Simulation summary

SrHF (P-62m) by r2SCAN, Reuss's bound at 300 K -> Reuss bulk modulus at 300 K by r2SCAN 54 GPa
tetragonal RbNbMoO6 (P41) by r2SCAN, Reuss's bound at 300 K -> Reuss bulk modulus at 300 K by r2SCAN 70.8 GPa
tetragonal MgTcP (P4/nmm) by r2SCAN, Reuss's bound at 300 K -> Reuss bulk modulus at 300 K by r2SCAN 125.4 GPa
tetragonal La2MgNi2 (P4/mbm) by r2SCAN, Reuss's bound at 300 K -> Reuss bulk modulus at 300 K by r2SCAN 53.1 GPa
trigonal Ba2H3Br (P-3m1) by r2SCAN, Reuss's bound at 300 K -> Reuss bulk modulus at 300 K by r2SCAN 28 GPa
cubic Mg3Rh4As (Im-3m) by r2SCAN, Reuss's bound at 300 K -> Reuss bulk modulus at 300 K by r2SCAN 146.7 GPa
rock-salt ZrC by r2SCAN, Reuss's bound at 300 K -> Reuss bulk modulus at 300 K by r2SCAN 224 GPa [experiment: bulk modulus = 206 GPa (298 K)]
B2O3-I by r2SCAN, Reuss's bound at 300 K -> Reuss bulk modulus at 300 K by r2SCAN 37.1 GPa [experiment: B2O3 (amorphous): bulk modulus = 12.1 GPa (293 K)]
cubic Li2LaIn (Fm-3m) by r2SCAN, Reuss's bound at 300 K -> Reuss bulk modulus at 300 K by r2SCAN 37.6 GPa
LaRu2P2 (I4/mmm) by r2SCAN, Reuss's bound at 300 K -> Reuss bulk modulus at 300 K by r2SCAN 110 GPa [experiment: bulk modulus = 105 GPa (ThCr2Si2-type tetragonal (uncollapsed), single crystal, high-pressure single-crystal x-ray diffraction)]
hexagonal SrHgPb (P63mc) by r2SCAN, Reuss's bound at 300 K -> Reuss bulk modulus at 300 K by r2SCAN 31 GPa
cubic LaRu4P12 (Im-3) by r2SCAN, Reuss's bound at 300 K -> Reuss bulk modulus at 300 K by r2SCAN 167.3 GPa [experiment: bulk modulus = 172 GPa (filled skutterudite)]
rhombohedral BaGeF6 (R-3m) by r2SCAN, Reuss's bound at 300 K -> Reuss bulk modulus at 300 K by r2SCAN 53 GPa
Na2Pd4TlIn (P4/mmm) by r2SCAN, Reuss's bound at 300 K -> Reuss bulk modulus at 300 K by r2SCAN 82 GPa
LiNi2Ga3 (P-3m1) by r2SCAN, Reuss's bound at 300 K -> Reuss bulk modulus at 300 K by r2SCAN 115.5 GPa
cubic FeCoGaSi (F-43m) by r2SCAN, Reuss's bound at 300 K -> Reuss bulk modulus at 300 K by r2SCAN 178.2 GPa